Calculations on BaAl2TiO6 [No. 155] with LDA yield a volume per atom of 10.3 A^3/atom.
Calculations on Cd2Mn2PAs [No. 99] with PBE yield a volume per atom of 17.8 A^3/atom.
With optB88-vdW, we obtain for ZrMoSe3Te [No. 156] a volume per atom of 24.8 A^3/atom.
With PET-OMat-S (machine-learned potential), we obtain for MgZn5As4 [P-42m] a volume per atom of 21.7 A^3/atom.
Calculations on Fe3Ge [Pm-3m] with PBEsol yield a volume per atom of 11.6 A^3/atom. Experiment gives Fe3Ge (P63/mmc) a volume of 12.21 Å³/atom (diffraction).
With PBEsol, we obtain for Ba2TiTaO6 [No. 123] ([001] axis strained uniaxially by +0.8%) a volume per atom of 13.2 A^3/atom.
With rigid-ion Morse (force field), we obtain for MnTiO3 [No. 161] (at 2.5 GPa) a volume per atom of 10.6 A^3/atom. In the lab, MnTiO3 (R-3) at ambient pressure shows a volume of 10.89 Å³/atom (diffraction).
With PBE, we obtain for AgCu2AuSn2 [No. 107] (at 4.5 GPa) a volume per atom of 18.2 A^3/atom.
With r²SCAN, we obtain for YNbCS [R3m] (at 3 GPa) a volume per atom of 15.6 A^3/atom.
With PET-OMAD-S (machine-learned potential), we obtain for YSc6InN8 [No. 12] ((001) in-plane biaxial strain of +3%) a volume per atom of 12.3 A^3/atom.
Calculations on Fe13Co3 [No. 123] ((001) in-plane biaxial strain of -1.5%) with PBE yield a volume per atom of 11.4 A^3/atom.
With PBEsol, we obtain for BiScN2 [No. 12] a volume per atom of 13.9 A^3/atom.
Calculations on Zn3S2Se [No. 21] ([010] axis strained uniaxially by -2.4%) with PBE yield a volume per atom of 19.0 A^3/atom.
With PET-OMat-S (machine-learned potential), we obtain for HfWO5 [No. 107] a volume per atom of 19.8 A^3/atom.
With SevenNet-l3i5 (machine-learned potential), we obtain for HfSnGe2O8 [No. 82] ([001] axis strained uniaxially by -1.6%) a volume per atom of 10.6 A^3/atom.
With PBEsol, we obtain for GaAlPAs [No. 160] a volume per atom of 21.5 A^3/atom.
With PBE+U, we obtain for GdCo9Ge4 [No. 140] a volume per atom of 13.0 A^3/atom.
Calculations on Ca2TiGeO6 [No. 146] with PBE yield a volume per atom of 12.2 A^3/atom.
With PBE, we obtain for ScGaO3 [No. 221] a volume per atom of 10.8 A^3/atom.
Calculations on CsAg3O2 [P-3m1] (+1.6% biaxial strain in the (0001) plane) with PBE yield a volume per atom of 28.2 A^3/atom.
With PBEsol, we obtain for CaCoNiAs2 [No. 119] ((110) in-plane biaxial strain of -1%) a volume per atom of 15.8 A^3/atom.
With EAM (force field), we obtain for Fe2PtNi [No. 160] a volume per atom of 12.1 A^3/atom.
With PBE, we obtain for ScGa2BN4 [Pm] a volume per atom of 10.9 A^3/atom.
Calculations on Mg4CdCuO6 [No. 10] with LDA yield a volume per atom of 9.7 A^3/atom.
Calculations on GeSi2 [P3m1] (-1.6% biaxial strain in the (11-20) plane) with Tersoff (force field) yield a volume per atom of 20.4 A^3/atom.
With SevenNet-0 (machine-learned potential), we obtain for LaLuAl2O6 [No. 51] ((010) in-plane biaxial strain of -1.2%) a volume per atom of 10.5 A^3/atom.
With PBE, we obtain for NiO [No. 166] ((0001) in-plane biaxial strain of -1.5%) a volume per atom of 9.1 A^3/atom. Experimentally, unstrained NiO (Fm-3m) has a volume of 9.12 Å³/atom (diffraction).
Calculations on AlB2-type TaB2 [No. 191] with PBE yield a volume per atom of 9.2 A^3/atom. In the lab, TaB2 (P6/mmm) shows a volume of 8.98 Å³/atom (diffraction).
With PBE, we obtain for Sc2CoZn4Pb4 [No. 25] a volume per atom of 21.1 A^3/atom.
Calculations on ordered Zr0.5Ti0.5Si [No. 47] (at 4 GPa) with PET-OMat-S (machine-learned potential) yield a volume per atom of 15.9 A^3/atom.
Calculations on ordered Hf0.5Ti0.5C [No. 166] ((0001) in-plane biaxial strain of -2.25%) with r²SCAN yield a volume per atom of 11.0 A^3/atom.
Calculations on RbBC7 [No. 38] with PBEsol yield a volume per atom of 13.8 A^3/atom.